Simulation summary

## B2O3 (space group Cmcm, no. 63)
r²SCAN+rVV10 results
heat of formation: -2.5 eV/atom
lab value: B2O3 (amorphous): formation enthalpy = -299.84 kcal/mol (298 K, glass)

## KNH2 (space group P21/m)
DFT-r2SCAN results
heat of formation: -0.4 eV/atom
lab value: formation enthalpy = -129 kJ/mol (298 K)

## NaAgP2S6 (space group C2, no. 5)
DFT-HSE06 results
heat of formation: -0.4 eV/atom

## BeTlSb (space group P-6m2, no. 187)
DFT-r2SCAN results
heat of formation: 0.1 eV/atom

## Ca2SeBr2 (space group P-3m1)
r²SCAN+rVV10 results
heat of formation: -2.3 eV/atom

## layered alpha-LiAlO2
r²SCAN+D4 results
heat of formation: -3.0 eV/atom
lab value: LiAlO2 (γ, P41212): formation enthalpy = -1188.7 kJ/mol (298.15 K, solution calorimetry)

## K3NiGe5 (space group R32, no. 155)
DFT-r2SCAN results
heat of formation: -0.2 eV/atom

## LuVCo2Sb2 (space group R3m)
DFT (LDA) results
heat of formation: -0.6 eV/atom

## CeNb3O9 (space group Cmmm, no. 65)
DFT-r2SCAN results
heat of formation: -3.1 eV/atom

## B20 MnSi (space group P213, no. 198)
DFT-r2SCAN results
heat of formation: -0.3 eV/atom
lab value: formation enthalpy = -60.7 kJ/mol (298 K)

## LiB3O5 (space group P1)
r²SCAN0 results
heat of formation: -2.6 eV/atom
lab value: Li2B6O10 (Pna21): formation enthalpy = -1113.7 kcal/mol (polycrystal, 298 K, solution calorimetry)

## Hf2Ni3Si8 (space group Amm2, no. 38)
DFT-r2SCAN results
heat of formation: -0.4 eV/atom

## Fr2Rb2V3F10 (space group I4/mmm, no. 139)
r²SCAN+U results
heat of formation: -3.0 eV/atom

## LaPtBN (space group P4/nmm, no. 129)
DFT-PBE results
heat of formation: -1.1 eV/atom

## Ca2Be2SiN4 (space group P21, no. 4), no spin
DFT-PBE results
heat of formation: -1.0 eV/atom

## TaIrGe (space group Pnma)
DFT-r2SCAN results
heat of formation: -0.4 eV/atom

## Li2Zn3O4 (space group Cmcm, no. 63)
DFT-r2SCAN results
heat of formation: -1.7 eV/atom

## RbGd3O4F2 (space group P-3)
r²SCAN+rVV10 results
heat of formation: -3.6 eV/atom

## TaNbCr4 (space group F-43m, no. 216)
DFT-r2SCAN results
heat of formation: 0.1 eV/atom

## ZrBrCl (space group P63mc)
r²SCAN+rVV10 results
heat of formation: -1.8 eV/atom

## LiIrPb (space group Pnma, no. 62)
DFT-r2SCAN results
heat of formation: -0.1 eV/atom

## EuSb2O4Cl (space group P4/mmm, no. 123)
r²SCAN+rVV10 results
heat of formation: -2.1 eV/atom

## Nb4SiTe4 (space group Ibam)
r²SCAN+rVV10 results
heat of formation: -0.7 eV/atom

## Th2AsP2 (space group P4/nmm, no. 129)
DFT-r2SCAN results
heat of formation: -1.5 eV/atom